Computed values

rhombohedral InBi$_3$S$_6$ in R$\bar{3}$m, No. 166, R-3m order with 17% unlike pairs
functional: rev-vdW-DF2
conduction-band effective mass: 0.19 m_0

orthorhombic LiNiLa$_2$Ge$_4$ in Amm2, No. 38
functional: mBEEF
D(E) averaged from about 0.2 eV below to about 0.2 eV above E$_F$: 0.319 states/eV per atom

triclinic C$_{16}$H$_8$F$_6$O$_6$S$_2$ in P$\bar{1}$, No. 2, at 1.5 GPa
functional: mTASK
calculated E$_g$: 2.46 eV

cubic Ga$_6$Mo in Fm$\bar{3}$m, No. 225
functional: DFT-LDA
average volume per atom: 16.4 Å^3/atom

VCo in Pm-3m, +3% uniaxial strain along [111], other dimensions held
functional: HSE06 hybrid DFT
D(E) averaged from about 0.2 eV below to about 0.2 eV above E$_F$: 0.232 states/eV per atom
spin polarisation of the electronic states near the Fermi level: 64.37 %
maximum local spin moment: 1.832 μB

monoclinic TaGdO$_4$ in P2/c, No. 13
functional: PET-OMat-S (machine-learned potential)
average volume per atom: 13.0 Å^3/atom
experiment: volume 12.61 Å³/atom (diffraction)

orthorhombic Hg$_3$PbS$_2$Se$_2$ in Pmm2, No. 25, Amm2 order
functional: r2SCAN meta-GGA
conduction-band effective mass: 0.47 m_0

Ti2ZrMoS8 in P2/m
functional: PBEsol+DMFT
maximum PM-phase persistent d-shell moment: 0.767 μB
max. instantaneous d moment: 1.945 μB
quasi-particle mass in units of the bare band mass: 1.553

tetragonal GaBaSiF in P4/nmm, No. 129, on the lattice of BaAlSiF
functional: HSE06 hybrid DFT
calculated E$_g$: 0.00 eV

monoclinic C$_4$Br$_2$F$_6$Te in C2/c, No. 15, at 3 GPa
functional: rVV10
average volume per atom: 15.5 Å^3/atom

rhombohedral GaBiTe$_3$ in R3m, No. 160
functional: DFT (PBEsol)
D(E) averaged from about 0.2 eV below to about 0.2 eV above E$_F$: 0.640 states/eV per atom

tetragonal Cr$_2$B, at 3 GPa
functional: PET-OMat-S (machine-learned potential)
average volume per atom: 9.3 Å^3/atom
experiment: Cr2B (I4/mcm) at ambient pressure: volume 9.67 Å³/atom (diffraction)

Al2Ru in P4/mmm
functional: MN12-SX
calculated E$_g$: 0.00 eV
experiment: Al2Ru (Fddd): band gap 0.3 eV (polycrystal, 95% dense, Arrhenius fit of resistivity above 500 K)

ZrNbMo2Cr4C4 in I4mm, at 2.5 GPa
functional: r2SCAN meta-GGA
average volume per atom: 11.4 Å^3/atom

Y3Li4Ge4 in Immm, on the lattice of Y3Cu4Ge4
functional: DFT (PBEsol)
Debye temperature from elastic constants: 442.2 K

Ga5Al3TeSe7 in P3m1
functional: rev-vdW-DF2
average volume per atom: 25.7 Å^3/atom